Formula; Space group; System; Functional; Remark; Result; experiment
AlBN2; R3m; +1% biaxial strain in the (0001) plane; GGA-PBEsol; -; "strain-induced change in total energy 2.768 meV per atom; mean in-plane stress (negative in compression) 5.544 GPa"; -
famatinite-type Cu3AsSe4; -; -0.8% uniaxial strain along [001]; r²SCAN; -; mean density of states in a window of roughly ±0.2 eV centred on EF 0.257 states/eV per atom; -
PbBa2SrTeSe3; Pm; -; HSE; -; mean Ba-site bond distance (CN = 6) 3.328 Å; -
germanium diselenide; I4/mcm; on the lattice of PbSe2; HSE; -; mean density of states in a window of roughly ±0.2 eV centred on EF 0.041 states/eV per atom; -
wurtzite aluminum nitride; -; +1% uniaxial strain along [0001], other dimensions held; DD-r2SCANH; -; calculated energy gap 6.61 eV; unstrained AlN (wurtzite, P63mc): band gap = 6.2 eV (300 K, direct)
YTiN; P4/nmm; -; GGA-PBEsol; -; "mean density of states in a window of roughly ±0.2 eV centred on EF 0.854 states/eV per atom; Voigt–Reuss–Hill shear modulus 87.13 GPa; VRH Young's modulus 216.4 GPa; C11 227.5 GPa; C12 103.3 GPa; C13 85.00 GPa"; -
Al2MgBa2O6; R-3m; -; GGA-PBEsol; -; average volume per atom 14.5 Å3/atom; -
Sr2LaTaSe6; R-3; -; r2SCAN+D3(BJ)-ATM; doubtful; "orientationally averaged electronic relative permittivity εr,∞ 8.641; isotropically averaged refractive index n(λ → ∞) 2.940"; -
MnFeCo2Ni6; Pm; -; LDA; doubtful: it includes the strain energy of another functional's geometry; energy of mixing ΔE_mix (reference states: FeCoNi3 and MnCoNi3, both in space group R3m) -4.867 meV per atom; -
AuK3CsCl3; Pm-3m; -; PET-OMat-S (machine-learned potential); -; average volume per atom 38.0 Å3/atom; -
BiCuSr; P-6m2; -; GGA-PBEsol; -; bulk modulus K 47 GPa; -
paraelectric barium aluminate; -; -; r2SCAN+D3(BJ)-ATM; -; calculated smallest direct gap 4.726 eV; BaAl2O4 (P63): optical gap = 6.5 eV (roughly, at 10 K, by ultraviolet excitation spectroscopy, on a powder)